DFT results

Experiment gives unstrained ZrCl3 (C2/m) a volume of 40.84 Å³/atom (diffraction). PBE+D3(BJ) gives ZrCl3 (space group P63/mcm, hexagonal) (under uniaxial strain of -0.75% in the [1-100] direction) an atomic volume of 25.9 Å^3/atom.
GGA-PBE gives RuCo2PdSi8 (space group P4/mmm, tetragonal) (at 4 GPa) a length of lattice vector a of 3.767 angstrom, a unit-cell parameter c of 11.71 angstrom, a crystallographic density Dx of 5.496 g/cm³, a mean NN distance of 2.327 angstrom, a shortest Si–neighbor distance in the first coordination shell of 2.280 angstrom and a maximum distance from Si to its first-shell neighbors of 2.664 angstrom.
GGA-PBE gives K2AgCrF6 (space group Fm-3m) a magnetic moment per atom of 0.30 μB per atom.
GGA-PBE predicts that Hf3CrC2N2 (space group P4mm, tetragonal) (biaxially strained by +0.5% in the (001) plane) has a DOS within ~0.2 eV of EF of 0.239 states/eV per atom, a spin polarization near the Fermi level of 20.87 %, a maximum local spin moment of 2.727 μ_B, a total energy per atom referenced to zero strain of 0.942 meV atom⁻¹ and a mean in-plane normal stress in the tension-positive convention of 2.680 GPa.
PET-MAD-S 1.6 (machine-learned potential) predicts that Ba2NbZrO6 (space group P4/mmm, tetragonal) ([110]–[001] shear strain: +4.5%) has a total energy per atom referenced to zero strain of 7.951 meV atom⁻¹ and a shear stress τ of 3.905 GPa.
GGA-PBE gives In4Sb3As (space group P-43m) an atomic volume of 34.7 Å^3/atom.
GGA-PBEsol gives Mo2Co2Ni (space group I4/mmm, tetragonal) (biaxially strained by +2.25% in the (110) plane) an atomic volume of 12.5 Å^3/atom.
LAK gives CdZrN2 (space group R-3m, rhombohedral) an atomic volume of 13.4 Å^3/atom.
GGA-PBEsol gives Hf2Zr2C3N (space group R-3m, rhombohedral) (biaxially strained by -3.6% in the (0001) plane) an atomic volume of 11.7 Å^3/atom.
As measured, unstrained LaAlO3 (perovskite, R-3c) has a band gap of 5.6 eV. PBE+D3(BJ) gives cubic LaAlO3 (biaxially strained by -2.4% in the (111) plane) a calculated electronic band gap of 3.34 eV.
GGA-PBE predicts that BVSi2 (space group R3m, rhombohedral) (at 8 GPa) has a ΔV/V0 of -5.078 %.
r²SCAN gives ordered Mg0.2Hg0.8S (space group I-4, tetragonal) (under uniaxial strain of -3% in the [110] direction) a unit-cell parameter c of 5.983 angstrom, a crystallographic density Dx of 6.503 g/cm³, a mean NN distance of 2.503 angstrom, a shortest S–neighbor distance in the first coordination shell of 2.441 angstrom, a maximum distance from S to its first-shell neighbors of 2.580 angstrom and an avg. transverse strain εT of 1.213 %.